r2SCAN run on Ta8Ni8GeSi7 (Pm, monoclinic) finished: volume = 13.3 Å³/atom
r2SCAN run on Li5AlB4 (R-3m, rhombohedral) finished: volume = 13.3 Å³/atom
r²SCAN+rVV10 run on Mg5Zn3Ta4O18 (P3, trigonal) finished: total magnetic moment per atom = 0.00 μB per atom
HSE06+D3 run on InBr (Cmcm, orthorhombic) finished: calculated band gap Eg = 1.23 eV [lab value: band gap = 2.13 eV (single crystal, 2 K, wavelength-modulated absorption)]